Calculated properties

formula & space group & case & functional & remark & volume [Å³/atom] & experiment \\
\hline
CsRbK2Zn2O4 & Amm2 & - & rMS-RPBEl & - & 25 & - \\
Sn3Si4C3 & R3m, no. 160 & +2% biaxial strain in the (0001) plane & DFT-r2SCAN & - & 18 & - \\
ordered Mg0.25Zn1.75Si & P-43m, no. 215 & - & HISS & - & 17 & - \\
NiGa2S4 & C2/m, no. 12 & - & rVV10 & - & 20 & - \\
GaN & - & -1.2% uniaxial strain along [11-20] & Tersoff (force field) & - & 11 & unstrained GaN (P63mc): volume 11.52 Å³/atom (diffraction) \\
Pd2Sn3 & P-3m1, no. 164 & - & LAK & - & 23 & - \\
BaPtCuZn & R3m & - & r2SCAN+SOC & - & 23 & - \\
tungstenite (WS2) & P6_3/mmc, no. 194 & - & PET-OMAD-S+D3(BJ) (machine-learned potential) & - & 17 & volume 17.68 Å³/atom (diffraction) \\
PbGe5 & Imm2, no. 44 & - & DFT-PBEsol & - & 25 & - \\
Rb2AgTlI4 & P2/m, no. 10 & - & SevenNet-0+D3(BJ) (machine-learned potential) & - & 42 & - \\
ordered Mg0.25Cd0.5Hg0.25S & I-42m, no. 121 & +0.5% biaxial strain in the (001) plane & mBEEF & - & 25 & - \\
MnNi5 & Cmmm, no. 65 & - & HISS & doubtful & 13 & - \\